AlCsI4 (Pnma)
functional: HSEsol
net moment: 0.0 μB/atom

BaNaP (P-62m)
functional: HSE
computed band gap: 1.6 eV

GeOS (R-3)
functional: HSE
computed band gap: 4.0 eV

CdCl2-type NiCl2 (R-3m)
functional: r2SCAN+rVV10
volume: 20 Å³/atom
measured: volume = 20.31 Å³/atom (diffraction)

Rb2LiGdCl6 (Fm-3m)
functional: r2SCAN+rVV10
density: 3.33 g/cm³
energy above competing phases: 16 meV/atom
cohesive energy: 4.00 eV/atom

CoCs3I5 (P-43m)
functional: GGA-PBE
volume: 59 Å³/atom
measured: CoCs3I5 (Pnma): volume = 47.30 Å³/atom (diffraction)

Na3AlCr2O6 (Cm)
functional: GGA-PBE
volume: 10 Å³/atom

AgKS (I4/mmm)
functional: GGA-PBE
energy of formation: -0.7 eV/atom

Rb2PtI2Br4 (I4/mmm)
functional: HSE
computed least direct gap: 1.53 eV

AlCu3Ti2 (P6_3/mmc)
functional: r²SCAN
net moment: 0.5 μB/atom

Tl4OCl2 (P4/mmm)
functional: r2SCAN+rVV10
computed band gap: 1.4 eV

KBeMnF6 (C2/c)
functional: HSE
volume: 14 Å³/atom

Gd2Pd2In (P4/mbm)
functional: r²SCAN
energy of formation: -0.9 eV/atom

LuMg2RuO6 (R3)
functional: r²SCAN
net moment: 0.0 μB/atom

TaCaO2N (Pnma)
functional: GGA-PBE
net moment: 0.0 μB/atom

Hf2ON2 (I-42d)
functional: r2SCAN+rVV10
volume: 13 Å³/atom

LiCsSiF6 (P3m1)
functional: r2SCAN0
computed band gap: 10.9 eV

Ni9Zr2Sc (R-3m)
functional: r²SCAN
energy of formation: -0.4 eV/atom

NbI3 (P6_3/mcm)
functional: r2SCAN+rVV10
volume: 36 Å³/atom

CrInSe3 (R3m)
functional: r2SCAN+rVV10
density: 5.86 g/cm³
cohesive energy: 3.58 eV/atom
states at Fermi level: 0.068 per eV per atom

CrBaSi2O6 (P4/mmm)
functional: r2SCAN+U
net moment: 0.0 μB/atom

Fe2Mn2GeP (P-6)
functional: r²SCAN
energy of formation: -0.3 eV/atom

Nb5B12 (P6/mmm)
functional: GGA-PBE
energy of formation: -0.7 eV/atom

Yb3As2 (R-3)
functional: GGA-PBE
density: 8.59 g/cm³
energy above competing phases: 39 meV/atom
cohesive energy: 3.32 eV/atom
states at Fermi level: 1.06 per eV per atom

SO3I2Cl (P-1)
functional: HSE06+D3
computed band gap: 1.3 eV

FeO2H (Pca2_1)
functional: r²SCAN
largest atomic moment: 3.77 μB
magnetisation: 0.00 T
lead of parallel spins over the best other order: -249 meV per magnetic atom
measured: FeO2H (α (goethite), Pnma): ordered moment = 4 μB (for Fe); FeO2H (α, goethite, Pnma): saturation magnetisation = 0.0025 T (298 K, approximate, weak ferromagnetism of antiferromagnet)

CdIr5Ba4 (C2/m)
functional: r²SCAN
net moment: 0.0 μB/atom

Tc2MnNiO6 (R-3)
functional: r2SCAN+rVV10
energy of formation: -1.6 eV/atom

SnBa2 (P4_2/mnm)
functional: r2SCAN+rVV10
density: 3.80 g/cm³
cohesive energy: 3.15 eV/atom
states at Fermi level: 0.182 per eV per atom

CuKCl3 (C2/m)
functional: HSE
computed least direct gap: 2.61 eV
density: 2.35 g/cm³
measured: CuKCl3 (monoclinic, P21/c): density = 2.86 g/cm³

FeLi3Se2I2 (Pmc2_1)
functional: r2SCAN+rVV10
computed least direct gap: 1.49 eV

SnCuRb3O5 (P2_1/m)
functional: r2SCAN+rVV10
shear modulus: 20 GPa
Young's modulus: 50 GPa